Computed values

At the r2SCAN level, zinc-blende CdSe (F-43m) shows a volume of 28.9 Å³/atom. Measurements on CdSe (P63mc) find a volume of 28.05 Å³/atom (diffraction).
At the PBEsol level, Mo2RuPtSi2 (Pmc2_1) (superlattice with a 1 + 1 repeat) shows a volume of 14.0 Å³/atom.
At the HSE06 level, IrRh2Ga3 (P4/mmm) shows a volume of 13.6 Å³/atom.
At the r2SCAN level, ordered Mo0.5W0.5B2 (R-3m) (superlattice with a 2 + 2 repeat) shows a volume of 9.1 Å³/atom.
According to r2SCAN, TiAg (Pmma) has a volume of 17.1 Å³/atom. Experiment gives TiAg (P4/mmm) a volume of 17.17 Å³/atom (diffraction).
At the r2SCAN+D3(BJ) level, Ac2H2ClFI2 (R3m) (superlattice with a 1 + 1 repeat) shows a volume of 25.7 Å³/atom.
According to SevenNet-0 (machine-learned potential), BaCu3Si (P4/nmm) has a volume of 19.4 Å³/atom.
At the vdW-DF-cx level, ScSbIn2O6 (R3) (superlattice with a 2 + 2 repeat) shows a volume of 13.3 Å³/atom.